First-principles data

Q: What does DFT-HSE06 give for O'3-sodium nickel oxide (remark: without scattering by spins)?
A: The aa component of the lattice thermal conductivity tensor at 300 K (phonon Boltzmann equation, DFT-HSE06) is 11.59 W/m-K, the κ$_{lat}$ along the b axis at 300 K from the phonon Boltzmann equation in HSE06 is 33.36 W/m-K, the κ$_L$ along c at 300 K (HSE06, phonon BTE) is 7.75 W/m-K, the isotopically pure mean κ$_L$ at 300 K (HSE06, BTE) is 17.82 W/m-K and the largest eigenvalue of the κ$_l$ tensor at 300 K (HSE06 + BTE) is 33.36 W/m-K.

Q: What does DFT-HSE06 give for CsCuZrS$_3$ (space group Cmcm)?
A: The aa component of the lattice thermal conductivity tensor at 300 K (phonon Boltzmann equation, DFT-HSE06) is 3.47 W/m-K, the κ$_{lat}$ along the b axis at 300 K from the phonon Boltzmann equation in HSE06 is 0.78 W/m-K, the κ$_L$ along c at 300 K (HSE06, phonon BTE) is 2.59 W/m-K, the thermal-conductivity-weighted median phonon mean free path at 300 K from HSE06 BTE calculations is 8.4 nm, the isotopically pure mean κ$_L$ at 300 K (HSE06, BTE) is 2.30 W/m-K and the 4ph share of the total scattering rate of heat-carrying phonons at 300 K (HSE06 phonon BTE) is 15.4 %.

Q: What does DFT-HSE06 give for SrAlO(BO$_3$) (space group Cccm)?
A: The aa component of the lattice thermal conductivity tensor at 300 K (phonon Boltzmann equation, DFT-HSE06) is 1.65 W/m-K, the κ$_{lat}$ along the b axis at 300 K from the phonon Boltzmann equation in HSE06 is 1.04 W/m-K, the κ$_L$ along c at 300 K (HSE06, phonon BTE) is 3.03 W/m-K, the thermal-conductivity-weighted median phonon mean free path at 300 K from HSE06 BTE calculations is 3.3 nm, the isotopically pure mean κ$_L$ at 300 K (HSE06, BTE) is 1.93 W/m-K and the 4ph share of the total scattering rate of heat-carrying phonons at 300 K (HSE06 phonon BTE) is 28.9 %.

Task: estimate the HSE06+D3 result for Bi$_{10}$Te$_3$ (space group R-3m) (remark: without scattering by electrons; metallic, and in good metals electrons carry most of the heat; the lattice part leaves out scattering by electrons, so may be too high).
Answer: aa component of the lattice thermal conductivity tensor at 300 K (phonon Boltzmann equation, DFT-HSE06) 2.50 W/m-K, κ$_{lat}$ along the b axis at 300 K from the phonon Boltzmann equation in HSE06 2.50 W/m-K, κ$_L$ along c at 300 K (HSE06, phonon BTE) 1.83 W/m-K, largest eigenvalue of the κ$_l$ tensor at 300 K (HSE06 + BTE) 2.50 W/m-K and isotopically pure mean κ$_L$ at 300 K (HSE06, BTE) 2.28 W/m-K

Task: estimate the DFT-HSE06 result for CuBe2GaSe4 (space group I-42m).
Answer: aa component of the lattice thermal conductivity tensor at 300 K (phonon Boltzmann equation, DFT-HSE06) 17.30 W/m-K, κ$_{lat}$ along the b axis at 300 K from the phonon Boltzmann equation in HSE06 17.30 W/m-K, κ$_L$ along c at 300 K (HSE06, phonon BTE) 14.78 W/m-K, thermal-conductivity-weighted median phonon mean free path at 300 K from HSE06 BTE calculations 186.4 nm, isotopically pure mean κ$_L$ at 300 K (HSE06, BTE) 17.14 W/m-K and four-phonon contribution to the total scattering rate of heat-carrying phonons at 300 K (HSE06) 9.5 %

Q: What does DFT-HSE06 give for tricalcium uranate (Ca$_3$UO$_6$) (space group R-3)?
A: The aa component of the lattice thermal conductivity tensor at 300 K (phonon Boltzmann equation, DFT-HSE06) is 5.58 W/m-K, the κ$_{lat}$ along the b axis at 300 K from the phonon Boltzmann equation in HSE06 is 5.58 W/m-K, the κ$_L$ along c at 300 K (HSE06, phonon BTE) is 5.51 W/m-K, the thermal-conductivity-weighted median phonon mean free path at 300 K from HSE06 BTE calculations is 44.4 nm, the isotopically pure mean κ$_L$ at 300 K (HSE06, BTE) is 5.57 W/m-K and the 4ph share of the total scattering rate of heat-carrying phonons at 300 K (HSE06 phonon BTE) is 3.6 %.

Q: What does DFT-HSE06 give for ScAl$_3$N$_4$ (space group Cm)?
A: The aa component of the lattice thermal conductivity tensor at 300 K (phonon Boltzmann equation, DFT-HSE06) is 77.06 W/m-K, the κ$_{lat}$ along the b axis at 300 K from the phonon Boltzmann equation in HSE06 is 107.35 W/m-K, the κ$_L$ along c at 300 K (HSE06, phonon BTE) is 73.46 W/m-K, the thermal-conductivity-weighted median phonon mean free path at 300 K from HSE06 BTE calculations is 126.9 nm, the isotopically pure mean κ$_L$ at 300 K (HSE06, BTE) is 85.26 W/m-K and the 4ph share of the total scattering rate of heat-carrying phonons at 300 K (HSE06 phonon BTE) is 2.0 %.

Q: What does DFT-HSE06 give for CaLaAlO$_4$ (space group I4mm)?
A: The aa component of the lattice thermal conductivity tensor at 300 K (phonon Boltzmann equation, DFT-HSE06) is 7.20 W/m-K, the κ$_{lat}$ along the b axis at 300 K from the phonon Boltzmann equation in HSE06 is 7.20 W/m-K, the κ$_L$ along c at 300 K (HSE06, phonon BTE) is 4.76 W/m-K, the thermal-conductivity-weighted median phonon mean free path at 300 K from HSE06 BTE calculations is 20.6 nm, the isotopically pure mean κ$_L$ at 300 K (HSE06, BTE) is 6.40 W/m-K and the 4ph share of the total scattering rate of heat-carrying phonons at 300 K (HSE06 phonon BTE) is 12.7 %.

Task: estimate the DFT-HSE06 result for Zr$_3$Al$_3$N (space group Fd-3m) (remark: without scattering by electrons; metallic, and in good metals electrons carry most of the heat; the lattice part leaves out scattering by electrons, so may be too high).
Answer: aa component of the lattice thermal conductivity tensor at 300 K (phonon Boltzmann equation, DFT-HSE06) 8.83 W/m-K, κ$_{lat}$ along the b axis at 300 K from the phonon Boltzmann equation in HSE06 8.83 W/m-K, κ$_L$ along c at 300 K (HSE06, phonon BTE) 8.83 W/m-K, isotopically pure mean κ$_L$ at 300 K (HSE06, BTE) 9.22 W/m-K and largest eigenvalue of the κ$_l$ tensor at 300 K (HSE06 + BTE) 8.83 W/m-K

Task: estimate the DFT-HSE06 result for Sr$_3$MgGeN$_4$ (space group Pnna).
Answer: aa component of the lattice thermal conductivity tensor at 300 K (phonon Boltzmann equation, DFT-HSE06) 3.74 W/m-K, κ$_{lat}$ along the b axis at 300 K from the phonon Boltzmann equation in HSE06 3.95 W/m-K, κ$_L$ along c at 300 K (HSE06, phonon BTE) 3.02 W/m-K, thermal-conductivity-weighted median phonon mean free path at 300 K from HSE06 BTE calculations 33.3 nm, isotopically pure mean κ$_L$ at 300 K (HSE06, BTE) 3.65 W/m-K and 4ph share of the total scattering rate of heat-carrying phonons at 300 K (HSE06 phonon BTE) 4.6 %

Task: estimate the DFT-HSE06 result for stannite-type silver zinc tin sulfide.
Answer: aa component of the lattice thermal conductivity tensor at 300 K (phonon Boltzmann equation, DFT-HSE06) 2.23 W/m-K, κ$_{lat}$ along the b axis at 300 K from the phonon Boltzmann equation in HSE06 2.23 W/m-K, κ$_L$ along c at 300 K (HSE06, phonon BTE) 1.67 W/m-K, thermal-conductivity-weighted median phonon mean free path at 300 K from HSE06 BTE calculations 21.1 nm, isotopically pure mean κ$_L$ at 300 K (HSE06, BTE) 2.06 W/m-K and 4ph share of the total scattering rate of heat-carrying phonons at 300 K (HSE06 phonon BTE) 30.6 %

Q: What does DFT-HSE06 give for anosovite-type tantalum(V) nitride?
A: The aa component of the lattice thermal conductivity tensor at 300 K (phonon Boltzmann equation, DFT-HSE06) is 17.88 W/m-K, the κ$_{lat}$ along the b axis at 300 K from the phonon Boltzmann equation in HSE06 is 11.69 W/m-K, the κ$_L$ along c at 300 K (HSE06, phonon BTE) is 14.76 W/m-K, the thermal-conductivity-weighted median phonon mean free path at 300 K from HSE06 BTE calculations is 79.2 nm, the isotopically pure mean κ$_L$ at 300 K (HSE06, BTE) is 14.78 W/m-K and the 4ph share of the total scattering rate of heat-carrying phonons at 300 K (HSE06 phonon BTE) is 5.0 %.

Q: What does DFT-HSE06 give for alpha-zinc orthovanadate?
A: The aa component of the lattice thermal conductivity tensor at 300 K (phonon Boltzmann equation, DFT-HSE06) is 2.07 W/m-K, the κ$_{lat}$ along the b axis at 300 K from the phonon Boltzmann equation in HSE06 is 2.32 W/m-K, the κ$_L$ along c at 300 K (HSE06, phonon BTE) is 2.82 W/m-K, the thermal-conductivity-weighted median phonon mean free path at 300 K from HSE06 BTE calculations is 19.6 nm, the isotopically pure mean κ$_L$ at 300 K (HSE06, BTE) is 2.41 W/m-K and the 4ph share of the total scattering rate of heat-carrying phonons at 300 K (HSE06 phonon BTE) is 11.9 %.

Q: What does DFT-HSE06 give for Ca$_2$V$_3$O$_8$ (space group C2/m) (remark: without scattering by spins, k-mesh untested)?
A: The aa component of the lattice thermal conductivity tensor at 300 K (phonon Boltzmann equation, DFT-HSE06) is 4.94 W/m-K, the κ$_{lat}$ along the b axis at 300 K from the phonon Boltzmann equation in HSE06 is 4.68 W/m-K, the κ$_L$ along c at 300 K (HSE06, phonon BTE) is 5.66 W/m-K, the isotopically pure mean κ$_L$ at 300 K (HSE06, BTE) is 5.10 W/m-K and the largest eigenvalue of the κ$_l$ tensor at 300 K (HSE06 + BTE) is 5.69 W/m-K.

Q: What does DFT-HSE06 give for Be2TeSe (space group I-42d)?
A: The aa component of the lattice thermal conductivity tensor at 300 K (phonon Boltzmann equation, DFT-HSE06) is 46.09 W/m-K, the κ$_{lat}$ along the b axis at 300 K from the phonon Boltzmann equation in HSE06 is 46.09 W/m-K, the κ$_L$ along c at 300 K (HSE06, phonon BTE) is 46.80 W/m-K, the thermal-conductivity-weighted median phonon mean free path at 300 K from HSE06 BTE calculations is 179.0 nm, the isotopically pure mean κ$_L$ at 300 K (HSE06, BTE) is 75.62 W/m-K and the 4ph share of the total scattering rate of heat-carrying phonons at 300 K (HSE06 phonon BTE) is 6.0 %.

Task: estimate the DFT-HSE06 result for CN (space group Pnnm).
Answer: aa component of the lattice thermal conductivity tensor at 300 K (phonon Boltzmann equation, DFT-HSE06) 466.29 W/m-K, κ$_{lat}$ along the b axis at 300 K from the phonon Boltzmann equation in HSE06 397.58 W/m-K, κ$_L$ along c at 300 K (HSE06, phonon BTE) 962.71 W/m-K, thermal-conductivity-weighted median phonon mean free path at 300 K from HSE06 BTE calculations 493.1 nm, isotopically pure mean κ$_L$ at 300 K (HSE06, BTE) 620.25 W/m-K and 4ph share of the total scattering rate of heat-carrying phonons at 300 K (HSE06 phonon BTE) 0.7 %

In experiments on Al2O3 (corundum, R-3c), the thermal conductivity is 0.3 W/(cm K) (in the basal plane, 298 K). In experiments on Al2O3 (sapphire, R-3c), the thermal conductivity is 40 W/(m K) (single crystal, along c, 298 K).
Q: What does DFT-HSE06 give for alumina (Al$_2$O$_3$) (space group Pna2$_1$)?
A: The aa component of the lattice thermal conductivity tensor at 300 K (phonon Boltzmann equation, DFT-HSE06) is 10.20 W/m-K, the κ$_{lat}$ along the b axis at 300 K from the phonon Boltzmann equation in HSE06 is 7.82 W/m-K, the κ$_L$ along c at 300 K (HSE06, phonon BTE) is 7.59 W/m-K, the thermal-conductivity-weighted median phonon mean free path at 300 K from HSE06 BTE calculations is 33.7 nm, the isotopically pure mean κ$_L$ at 300 K (HSE06, BTE) is 8.60 W/m-K and the 4ph share of the total scattering rate of heat-carrying phonons at 300 K (HSE06 phonon BTE) is 10.9 %.

Q: What does DFT-HSE06 give for Cu$_2$FeGeSe$_4$ (space group I-42m) (remark: without scattering by spins)?
A: The aa component of the lattice thermal conductivity tensor at 300 K (phonon Boltzmann equation, DFT-HSE06) is 5.91 W/m-K, the κ$_{lat}$ along the b axis at 300 K from the phonon Boltzmann equation in HSE06 is 5.91 W/m-K, the κ$_L$ along c at 300 K (HSE06, phonon BTE) is 5.40 W/m-K, the isotopically pure mean κ$_L$ at 300 K (HSE06, BTE) is 5.79 W/m-K and the largest eigenvalue of the κ$_l$ tensor at 300 K (HSE06 + BTE) is 5.91 W/m-K.

Q: What does DFT-HSE06 give for PbGe(BO$_3$)$_2$ (space group R-3)?
A: The aa component of the lattice thermal conductivity tensor at 300 K (phonon Boltzmann equation, DFT-HSE06) is 5.90 W/m-K, the κ$_{lat}$ along the b axis at 300 K from the phonon Boltzmann equation in HSE06 is 5.90 W/m-K, the κ$_L$ along c at 300 K (HSE06, phonon BTE) is 3.42 W/m-K, the thermal-conductivity-weighted median phonon mean free path at 300 K from HSE06 BTE calculations is 11.0 nm, the isotopically pure mean κ$_L$ at 300 K (HSE06, BTE) is 5.14 W/m-K and the 4ph share of the total scattering rate of heat-carrying phonons at 300 K (HSE06 phonon BTE) is 12.0 %.

Task: estimate the DFT-HSE06 result for Li2SiS3 (space group Cmc21).
Answer: aa component of the lattice thermal conductivity tensor at 300 K (phonon Boltzmann equation, DFT-HSE06) 5.02 W/m-K, κ$_{lat}$ along the b axis at 300 K from the phonon Boltzmann equation in HSE06 6.30 W/m-K, κ$_L$ along c at 300 K (HSE06, phonon BTE) 7.43 W/m-K, thermal-conductivity-weighted median phonon mean free path at 300 K from HSE06 BTE calculations 68.5 nm, isotopically pure mean κ$_L$ at 300 K (HSE06, BTE) 6.31 W/m-K and 4ph share of the total scattering rate of heat-carrying phonons at 300 K (HSE06 phonon BTE) 14.2 %

Q: What does DFT-HSE06 give for RbAgPS$_3$ (space group C2/m)?
A: The aa component of the lattice thermal conductivity tensor at 300 K (phonon Boltzmann equation, DFT-HSE06) is 0.28 W/m-K, the κ$_{lat}$ along the b axis at 300 K from the phonon Boltzmann equation in HSE06 is 0.31 W/m-K, the κ$_L$ along c at 300 K (HSE06, phonon BTE) is 0.77 W/m-K, the thermal-conductivity-weighted median phonon mean free path at 300 K from HSE06 BTE calculations is 2.6 nm, the isotopically pure mean κ$_L$ at 300 K (HSE06, BTE) is 0.43 W/m-K and the 4ph share of the total scattering rate of heat-carrying phonons at 300 K (HSE06 phonon BTE) is 28.9 %.

Task: estimate the DFT-HSE06 result for AgGa$_5$S$_8$ (space group P-42m).
Answer: aa component of the lattice thermal conductivity tensor at 300 K (phonon Boltzmann equation, DFT-HSE06) 5.38 W/m-K, κ$_{lat}$ along the b axis at 300 K from the phonon Boltzmann equation in HSE06 5.38 W/m-K, κ$_L$ along c at 300 K (HSE06, phonon BTE) 1.76 W/m-K, thermal-conductivity-weighted median phonon mean free path at 300 K from HSE06 BTE calculations 37.1 nm, isotopically pure mean κ$_L$ at 300 K (HSE06, BTE) 4.23 W/m-K and 4ph share of the total scattering rate of heat-carrying phonons at 300 K (HSE06 phonon BTE) 13.5 %

Q: What does DFT-HSE06 give for stannite Cu2CdSiTe4 (space group I-42m)?
A: The aa component of the lattice thermal conductivity tensor at 300 K (phonon Boltzmann equation, DFT-HSE06) is 4.97 W/m-K, the κ$_{lat}$ along the b axis at 300 K from the phonon Boltzmann equation in HSE06 is 4.97 W/m-K, the κ$_L$ along c at 300 K (HSE06, phonon BTE) is 3.83 W/m-K, the thermal-conductivity-weighted median phonon mean free path at 300 K from HSE06 BTE calculations is 114.5 nm, the isotopically pure mean κ$_L$ at 300 K (HSE06, BTE) is 4.67 W/m-K and the 4ph share of the total scattering rate of heat-carrying phonons at 300 K (HSE06 phonon BTE) is 16.3 %.

Q: What does DFT-HSE06 give for InV$_3$O$_8$ (space group P1) (remark: without scattering by spins)?
A: The aa component of the lattice thermal conductivity tensor at 300 K (phonon Boltzmann equation, DFT-HSE06) is 3.97 W/m-K, the κ$_{lat}$ along the b axis at 300 K from the phonon Boltzmann equation in HSE06 is 3.91 W/m-K, the κ$_L$ along c at 300 K (HSE06, phonon BTE) is 2.73 W/m-K, the isotopically pure mean κ$_L$ at 300 K (HSE06, BTE) is 3.61 W/m-K and the largest eigenvalue of the κ$_l$ tensor at 300 K (HSE06 + BTE) is 4.32 W/m-K.

Q: What does DFT-HSE06 give for Cu2ZnGeTe2S2 (space group C2)?
A: The aa component of the lattice thermal conductivity tensor at 300 K (phonon Boltzmann equation, DFT-HSE06) is 5.26 W/m-K, the κ$_{lat}$ along the b axis at 300 K from the phonon Boltzmann equation in HSE06 is 5.39 W/m-K, the κ$_L$ along c at 300 K (HSE06, phonon BTE) is 5.53 W/m-K, the thermal-conductivity-weighted median phonon mean free path at 300 K from HSE06 BTE calculations is 102.1 nm, the isotopically pure mean κ$_L$ at 300 K (HSE06, BTE) is 5.37 W/m-K and the four-phonon contribution to the total scattering rate of heat-carrying phonons at 300 K (HSE06) is 12.6 %.

Q: What does DFT-HSE06 give for AgZn$_2$AlS$_4$ (space group I-42m)?
A: The aa component of the lattice thermal conductivity tensor at 300 K (phonon Boltzmann equation, DFT-HSE06) is 5.61 W/m-K, the κ$_{lat}$ along the b axis at 300 K from the phonon Boltzmann equation in HSE06 is 5.61 W/m-K, the κ$_L$ along c at 300 K (HSE06, phonon BTE) is 4.12 W/m-K, the thermal-conductivity-weighted median phonon mean free path at 300 K from HSE06 BTE calculations is 156.9 nm, the isotopically pure mean κ$_L$ at 300 K (HSE06, BTE) is 5.21 W/m-K and the four-phonon contribution to the total scattering rate of heat-carrying phonons at 300 K (HSE06) is 21.5 %.

Q: What does DFT-HSE06 give for MgGeP2 (space group I-42d)?
A: The aa component of the lattice thermal conductivity tensor at 300 K (phonon Boltzmann equation, DFT-HSE06) is 23.18 W/m-K, the κ$_{lat}$ along the b axis at 300 K from the phonon Boltzmann equation in HSE06 is 23.18 W/m-K, the κ$_L$ along c at 300 K (HSE06, phonon BTE) is 26.34 W/m-K, the thermal-conductivity-weighted median phonon mean free path at 300 K from HSE06 BTE calculations is 209.1 nm, the isotopically pure mean κ$_L$ at 300 K (HSE06, BTE) is 25.58 W/m-K and the 4ph share of the total scattering rate of heat-carrying phonons at 300 K (HSE06 phonon BTE) is 6.3 %.

Task: estimate the DFT-HSE06 result for Mg$_2$ZnS$_3$ (space group Cc).
Answer: aa component of the lattice thermal conductivity tensor at 300 K (phonon Boltzmann equation, DFT-HSE06) 13.46 W/m-K, κ$_{lat}$ along the b axis at 300 K from the phonon Boltzmann equation in HSE06 11.58 W/m-K, κ$_L$ along c at 300 K (HSE06, phonon BTE) 13.71 W/m-K, thermal-conductivity-weighted median phonon mean free path at 300 K from HSE06 BTE calculations 110.5 nm, isotopically pure mean κ$_L$ at 300 K (HSE06, BTE) 13.28 W/m-K and 4ph share of the total scattering rate of heat-carrying phonons at 300 K (HSE06 phonon BTE) 8.0 %

Q: What does DFT-HSE06 give for ThHf$_2$N$_4$ (space group Cmcm) (remark: k-mesh untested)?
A: The aa component of the lattice thermal conductivity tensor at 300 K (phonon Boltzmann equation, DFT-HSE06) is 11.84 W/m-K, the κ$_{lat}$ along the b axis at 300 K from the phonon Boltzmann equation in HSE06 is 7.29 W/m-K, the κ$_L$ along c at 300 K (HSE06, phonon BTE) is 7.07 W/m-K, the isotopically pure mean κ$_L$ at 300 K (HSE06, BTE) is 8.75 W/m-K and the largest eigenvalue of the κ$_l$ tensor at 300 K (HSE06 + BTE) is 11.84 W/m-K.

Q: What does DFT-HSE06 give for Mg$_2$Sn$_3$O$_8$ (space group P6$_3$mc)?
A: The aa component of the lattice thermal conductivity tensor at 300 K (phonon Boltzmann equation, DFT-HSE06) is 13.89 W/m-K, the κ$_{lat}$ along the b axis at 300 K from the phonon Boltzmann equation in HSE06 is 13.89 W/m-K, the κ$_L$ along c at 300 K (HSE06, phonon BTE) is 6.70 W/m-K, the thermal-conductivity-weighted median phonon mean free path at 300 K from HSE06 BTE calculations is 97.6 nm, the isotopically pure mean κ$_L$ at 300 K (HSE06, BTE) is 11.74 W/m-K and the 4ph share of the total scattering rate of heat-carrying phonons at 300 K (HSE06 phonon BTE) is 3.0 %.

In the lab, CaMoO4 (I41/a) shows a thermal conductivity of 3.95 W/(m K) (in the basal plane, 295 K, quoted from Flournoy and Brixner 1965) and a thermal conductivity of 3.8 W/(m K) (tetragonal, along c, 300 K).
Q: What does DFT-HSE06 give for scheelite-type calcium molybdate (space group I4$_1$/a)?
A: The aa component of the lattice thermal conductivity tensor at 300 K (phonon Boltzmann equation, DFT-HSE06) is 3.01 W/m-K, the κ$_{lat}$ along the b axis at 300 K from the phonon Boltzmann equation in HSE06 is 3.01 W/m-K, the κ$_L$ along c at 300 K (HSE06, phonon BTE) is 2.68 W/m-K, the thermal-conductivity-weighted median phonon mean free path at 300 K from HSE06 BTE calculations is 9.3 nm, the isotopically pure mean κ$_L$ at 300 K (HSE06, BTE) is 2.94 W/m-K and the 4ph share of the total scattering rate of heat-carrying phonons at 300 K (HSE06 phonon BTE) is 7.5 %.

Task: estimate the DFT-HSE06 result for alpha-strontium metasilicate.
Answer: aa component of the lattice thermal conductivity tensor at 300 K (phonon Boltzmann equation, DFT-HSE06) 2.16 W/m-K, κ$_{lat}$ along the b axis at 300 K from the phonon Boltzmann equation in HSE06 2.06 W/m-K, κ$_L$ along c at 300 K (HSE06, phonon BTE) 2.69 W/m-K, thermal-conductivity-weighted median phonon mean free path at 300 K from HSE06 BTE calculations 24.1 nm, isotopically pure mean κ$_L$ at 300 K (HSE06, BTE) 2.37 W/m-K and 4ph share of the total scattering rate of heat-carrying phonons at 300 K (HSE06 phonon BTE) 9.5 %